Simulation summary

## Ag<sub>2</sub>Au<sub>2</sub>Al in C2/m
optPBE-vdW results
remark: doubtful: it relaxed to a cell whose proportions differ from the given one's by over 8%
density of states within about 0.4 eV of the Fermi level: 0.275 states/eV per atom
energy of mixing from Au4Al and Ag4Al in the I4/m structure: -42.56 meV/atom

## InGa<sub>2</sub>P<sub>2</sub>As in I-4m2, at 3 GPa
PET-OMat-S (machine-learned potential) results
volume: 22.7 Å³/atom

## Nb<sub>2</sub>W<sub>3</sub>Mo<sub>4</sub> in P-3m1, -0.5% biaxial strain in the (0001) plane
PET-MAD-S 1.6 (machine-learned potential) results
volume: 16.2 Å³/atom

## IrRhPt10 in I4/mmm, +1.5% biaxial strain in the (001) plane
DFT-HSE06 results
density of states within about 0.4 eV of the Fermi level: 1.114 states/eV per atom
energy relative to the unstrained cell: 4.911 meV/atom
mean in-plane stress, positive in tension: 3.355 GPa

## CsVAs2 in Fd-3m
DFT-HSE06 results
calculated band gap: 0.00 eV

## TlPF<sub>6</sub> (thallium hexafluorophosphate) in R-3m, -0.8% biaxial strain in the (0001) plane
DFT-PBEsol results
lowest optical phonon at the zone centre (negative if imaginary): -27.14 cm⁻¹
mean electronic relative permittivity: 2.288
long-wavelength refractive index (mean over directions): 1.513
birefringence (extraordinary less ordinary index): 0.033

## Al<sub>3</sub>BN<sub>2</sub>P<sub>2</sub> in P-4m2
optB88-vdW results
calculated band gap: 0.63 eV

## RuNi<sub>2</sub>Cu in P-6m2
DFT-PBEsol results
elastic Debye temperature: 445.9 K

## GaAlN2 in I-42d, -1.5% biaxial strain in the (001) plane
DFT-r2SCAN results
energy relative to the unstrained cell: 4.649 meV/atom
mean in-plane stress, positive in tension: -4.550 GPa

## In<sub>3</sub>AuSb<sub>4</sub> in I-42m
DFT-HSE06 results
formation energy: -0.05 eV/atom

## SrCaSnO<sub>4</sub> in Pmc2<sub>1</sub>
DFT-HSE06 results
electron effective mass: 0.37 m_e

## Nb2TiMo in F-43m
DFT-r2SCAN results
density of states within about 0.2 eV of the Fermi level: 1.462 states/eV per atom
mean Fermi velocity: 4.545 10⁵ m/s
shear modulus (Hill average): 31.79 GPa
Young's modulus (Hill average): 90.05 GPa
elastic constant C11: 253.8 GPa
elastic constant C12: 141.5 GPa

## LuLaC<sub>2</sub> in R-3m, on the lattice of LuLaO2
DFT-r2SCAN results
mean distance to the nearest neighbour: 2.414 Å
mean distance from the C site to its 3 nearest neighbours: 2.351 Å

## ScIn<sub>2</sub>AlN<sub>4</sub> in R-3m, +3.6% biaxial strain in the (0001) plane
vdW-DF-cx results
volume: 12.1 Å³/atom

## CsRbOsO2F4 in Cm, +3% biaxial strain in the (001) plane, other dimensions held
MS2 results
calculated smallest direct gap: 1.686 eV

## Al3BP4 in Pmm2
DFT-r2SCAN results
volume: 18.1 Å³/atom

## Sr<sub>2</sub>CN<sub>2</sub>F<sub>2</sub> in P-3m1, +0.5% uniaxial strain along [1-100]
SevenNet-l3i5 (machine-learned potential) results
remark: without LO-TO splitting
highest zone-center phonon: 2134 cm-1

## ZnLaNi2As2 in P-3m1
DFT-PBEsol results
resistivity times mean free path, ρλ (in the basal plane): 15.27 10⁻¹⁶ Ω m²
resistivity times mean free path, ρλ (along c): 16.07 10⁻¹⁶ Ω m²
Poisson's ratio (Hill average): 0.339
longitudinal speed of sound in a polycrystal: 4.715 km/s
transverse speed of sound in a polycrystal: 2.327 km/s
elastic Debye temperature: 306.4 K

## LaEuPd<sub>6</sub>Au<sub>4</sub> in Immm
DFT-HSE06 results
calculated band gap: 0.00 eV

## zinc-blende mercury telluride, +3% uniaxial strain along [111]
DFT-r2SCAN results
remark: without LO-TO splitting
highest zone-center phonon: 98 cm-1
measured: HgTe (zinc blende, F-43m): highest zone-centre phonon = 116 cm⁻¹ (film, 1.5 K, resonant Raman scattering)

## TaAu<sub>5</sub> in C2/m, at 12 GPa
DFT-HSE06 results
volume: 16.5 Å³/atom

## SO<sub>3</sub> (sulfur trioxide) in P2<sub>1</sub>/c, +1% biaxial strain in the (010) plane
rVV10 results
volume: 13.5 Å³/atom
measured: unstrained SO3 (P21/c): volume = 13.78 Å³/atom (diffraction)

## Ba2HfPdO6 in Fm-3m
PET-OMat-S+D3(BJ) (machine-learned potential) results
longitudinal speed of sound in a polycrystal: 5.994 km/s
transverse speed of sound in a polycrystal: 3.486 km/s
elastic Debye temperature: 480.9 K

## NbW<sub>3</sub> in Immm
DFT-PBEsol results
lowest optical phonon at the zone centre (negative if imaginary): 153.3 cm⁻¹

## LiAlC in F-43m
WC results
formation energy: -0.11 eV/atom

## Cd<sub>3</sub>Mg<sub>3</sub>S<sub>2</sub>Se<sub>4</sub> in P3m1
B3LYP results
volume: 27.4 Å³/atom

## K<sub>2</sub>SBr<sub>6</sub> in Fm-3m
PET-MAD-S 1.6 (machine-learned potential) results
longitudinal speed of sound in a polycrystal: 2.663 km/s
transverse speed of sound in a polycrystal: 1.435 km/s
elastic Debye temperature: 152.6 K

## Hf<sub>2</sub>ZrN in Immm
DFT-PBEsol results
lowest optical phonon at the zone centre (negative if imaginary): 116.7 cm⁻¹

## Cs<sub>2</sub>NaInI<sub>4</sub> in P2/m, +2% biaxial strain in the (001) plane
DFT-r2SCAN results
energy relative to the unstrained cell: 1.550 meV/atom
mean in-plane stress, positive in tension: 0.255 GPa

## ordered ZnSe<sub>0.25</sub>Te<sub>0.75</sub> in P3m1
PET-OMat-S (machine-learned potential) results
formation energy: -0.51 eV/atom

## Al<sub>4</sub>P<sub>2</sub>AsSb in P3m1
M11-L results
hole mass (harmonic mean over directions): 0.364 m_e

## Ni<sub>2</sub>AuCu<sub>3</sub> in P4/mmm
DFT-HSE06 results
remark: without LO-TO splitting
highest zone-center phonon: 250 cm-1